| Crystal | Symmetry | observed | Functional | Average volume per atom [Å³ per atom] |
|---|---|---|---|---|
| Ba6Mg11F34 | P-1, #2 | volume 13.25 Å³/atom (diffraction) | DFT-r2SCAN | 13.2 |
| Li4SnRuO6 | C2, #5 | - | DFT-r2SCAN | 9.6 |
| POF | Pna2_1, #33 | - | r2SCAN+rVV10 | 15.8 |
| Mo3Al4Si2 | C2, #5 | - | DFT-r2SCAN | 14.5 |
| Li4SiO4 | Cmcm | - | DFT-r2SCAN | 8.9 |
| BiMgTiO5 | P21/c | - | DFT-r2SCAN | 13.8 |
| LaCdB5O10 | P2_1/c, #14 | - | DFT-r2SCAN | 9.8 |
| K3LiCd2H8 | P-3m1, #164 | - | DFT-r2SCAN | 15.9 |